Simulation summary

According to vdW-DF2, Mg3HgSTe3 (space group Pmm2) ([100] axis strained uniaxially by +0.5%) has a me* of 0.16 m_e.
According to LDA, BN (boron nitride) (space group Fmm2) (under biaxial strain of +1.2% in the (010) plane) has an average volume per atom of 8.7 A^3/atom. Experimentally, unstrained BN (F-43m) has a volume of 5.91 Å³/atom (diffraction).
At the r2SCAN level, BaSrHf2O6 (space group I-42m) (remark: doubtful) shows a hole conductivity effective mass (directional harmonic mean) of 2.304 m_e.
According to r2SCAN, SrAg2O2 (space group I41/amd) has a hole conductivity effective mass (directional harmonic mean) of 0.581 m_e.
At the revPBE level, Sn3GeO8 (space group P2) shows a me* of 0.18 m_e.
According to AM05, rutile tin dioxide (space group P42/mnm) (under biaxial strain of -1% in the (110) plane) (remark: without LO-TO splitting) has a highest phonon wavenumber at q = 0 (without LO–TO splitting) of 764 cm^-1. Measurements on unstrained SnO2 (rutile, P42/mnm) find a highest zone-centre phonon of 782 cm⁻¹ (single crystal, B2g).
According to PBE, RbKSn2O3 (space group R-3m) (under biaxial strain of +0.5% in the (0001) plane) has a strain energy per atom of 0.339 meV/atom and a mean in-plane stress σ∥ (positive = tensile) of 0.448 GPa.
According to HSE06@PBE, Si3GeO8 (space group C2/m) has a computed band gap Eg of 5.54 eV.
At the HSE06@PBE level, α-gallium phosphate (under biaxial strain of +2.4% in the (0001) plane) shows a computed min. direct gap of 6.838 eV. In the lab, unstrained GaPO4 (P3121) shows a band gap of 7.1 eV.
At the revPBE level, CoSn2 (cobalt distannide) (space group I4/mcm) (under biaxial strain of -1.5% in the (001) plane) shows a DOS within ~0.2 eV of EF of 0.487 states/eV per atom.
At the PBE level, Ti6TaVC4 (space group Cm) (3 GPa) shows a largest Ti–ligand distance in the first coordination shell of 2.122 angstrom and a relative volume variation of -1.904 %.
According to PET-OMat-S (machine-learned potential), Ni4GeSi3 (space group R3) has a lowest optical phonon frequency at Γ (imaginary shown as negative) of 105.3 cm^-1.
At the PBEsol level, WC2SiO8 (space group P3) (remark: doubtful: it includes the strain energy of another functional's geometry) shows an enthalpy of formation of -1.32 eV/atom.
At the MACE-MPA-0 (machine-learned potential) level, NaAgH2O2 (space group Pm) (remark: without LO-TO splitting) shows a highest phonon wavenumber at q = 0 (without LO–TO splitting) of 3668 cm^-1.
According to PBEsol, V2O2Se (space group I41md) has a lattice parameter along the a axis of 5.650 angstrom, a c-axis length of 8.975 angstrom, a calculated density of 4.934 g/cm³, an average nearest-neighbor distance of 1.977 angstrom, a shortest V nearest-neighbour distance of 1.873 angstrom and a largest V–ligand distance in the first coordination shell of 1.892 angstrom.
According to PBE, Ag2NiSn (space group F-43m) ([001] axis strained uniaxially by -0.5%) has a DOS within ~0.2 eV of EF of 0.456 states/eV per atom, an average band velocity magnitude at EF of 7.381 10⁵ m/s, a strain energy per atom of 0.052 meV/atom and a σ_uniaxial (tensile > 0) of -0.107 GPa.